Calculated properties

LDA gives YLuBi (space group P4/nmm, tetragonal) (remark: doubtful: it includes the strain energy of another functional's geometry) a formation energy per atom of -0.7 eV atom⁻¹.

EV93 gives RbTaP₂O₈ (space group C2/m, monoclinic) (+0.5% uniaxial strain along [001]) (remark: doubtful) a me* of 1.16 m_e.

r2SCAN+rVV10 predicts that Ni₃Pt₄Cu (space group P4/mmm, tetragonal) has a formation energy per atom of -0.1 eV atom⁻¹.

r2SCAN predicts that Sr₂ZrPdO₆ (space group P4/mmm, tetragonal) (P4/mmm order with 33% unlike pairs) has a mass density of 5.806 g/cc and a mean nearest-neighbor separation of 2.161 Å.

PET-OMat-S (machine-learned potential) gives Pd₂NiSn (space group P4/nmm, tetragonal) a shear modulus (VRH average) of 41.88 GPa, an E_Hill of 115.0 GPa, a single-crystal elastic constant C11 of 200.4 GPa, a single-crystal elastic constant C12 of 114.7 GPa, a single-crystal elastic constant C13 of 137.7 GPa and a single-crystal elastic constant C33 of 176.4 GPa.

r2SCAN+rVV10 gives ZrNbSe3Te (space group Pm) (-1.5% biaxial strain in the (001) plane) a density of states within about 0.4 eV of the Fermi energy of 0.468 states/eV per atom, a strain energy per atom of 4.852 meV/atom and an average in-plane stress (σxx + σyy)/2 (tensile > 0) of -2.193 GPa.

r2SCAN predicts that Mg₂GeO₄ (space group I4̄2d, tetragonal) has a softest optical mode frequency at q = 0 (negative if unstable) of 113.8 cm⁻¹.

vdW-DF2 predicts that Ni3N (space group P6322) (+3% biaxial strain in the (10-10) plane, other dimensions held) has a density of states within about 0.2 eV of the Fermi energy of 0.656 states/eV per atom.

r2SCAN predicts that Ag₅Au₂ (space group I4/mmm, tetragonal) (-1% biaxial strain in the (100) plane) has a strain energy per atom of 2.127 meV/atom and an average in-plane stress (σxx + σyy)/2 (tensile > 0) of -1.969 GPa.

PBEsol gives Si₂Ge (space group P6₃/mmc, hexagonal) a density of states within about 0.2 eV of the Fermi energy of 0.455 states/eV per atom.

HSE12 gives LiAlSe₂ (space group I4̄2d, tetragonal) a me* of 0.39 m_e.

SCAN predicts that antifluorite Mg₂Ge (space group Fm3̄m, cubic) (+1% biaxial strain in the (111) plane) has a calculated minimum direct energy gap of 1.382 eV. Measurements on unstrained Mg2Ge (antifluorite, Fm-3m) find a smallest direct gap of 1.64 eV (E0 transition at k = 0, tentative assignment, electroreflectance).

LAK predicts that Cs₅AuO₂Se (space group P4/mmm, tetragonal) has a formation energy per atom of -1.2 eV atom⁻¹.

r2SCAN predicts that Mo2W2S5Te3 (space group P3m1) (remark: doubtful: it includes the strain energy of another functional's geometry) has a formation energy per atom of -0.6 eV atom⁻¹.

PET-OMat-S (machine-learned potential) predicts that BaSrNb₄O₁₂ (space group P2/m, monoclinic) (+1.2% biaxial strain in the (100) plane) has an average volume per atom of 14 Å³ per atom.

rVV10 predicts that C6H4F4Br2P2 (space group P-1) (remark: without LO-TO splitting) has a highest Γ-point phonon frequency of 3071 cm⁻¹.

HSE06 predicts that Sc₂GaF₉ (space group P3̄m1, trigonal) (-1.2% uniaxial strain along [0001]) (remark: doubtful) has a reciprocal of the direction-averaged inverse hole effective mass of 3.062 m_e.

LDA gives HfZr₂VTe₈ (space group C2/m, monoclinic) a net magnetization of 0.1 μB/atom.

r2SCAN+D3(BJ) predicts that C4H6N6O3 (space group C2/c) (remark: doubtful) has a reciprocal of the direction-averaged inverse hole effective mass of 5.008 m_e.

r2SCAN predicts that La₄Y₃AlO₁₂ (space group P1̄, triclinic) has a lattice constant a of 5.734 Å, a b lattice parameter of 5.927 Å, a unit cell dimension c of 8.388 Å, a mass density of 6.067 g/cc, a mean nearest-neighbor separation of 2.157 Å and a distance from aluminum to the closest atom in its first coordination shell of 1.957 Å.

r2SCAN gives Ti₃Cu₄ (space group I4/mmm, tetragonal) (-1.6% uniaxial strain along [001]) an average volume per atom of 14 Å³ per atom. In experiments on unstrained Ti3Cu4 (I4/mmm), the volume is 13.86 Å³/atom (diffraction).

r2SCAN predicts that FePt3Ni12 (space group P4/mmm) (at 4 GPa) has a density of states within about 0.4 eV of the Fermi energy of 1.009 states/eV per atom, an electron spin polarization in an energy window around EF of -67.98 % and a maximum site-projected spin moment of 3.117 μ_B.

PBEsol predicts that V₃Ru₂ (space group P4/mmm, tetragonal) (-1% biaxial strain in the (110) plane) has an average volume per atom of 13 Å³ per atom.

rev-vdW-DF2 gives Nb₂CN (space group P3̄m1, trigonal) (+1.5% biaxial strain in the (10-10) plane) a density of states within about 0.4 eV of the Fermi energy of 0.409 states/eV per atom.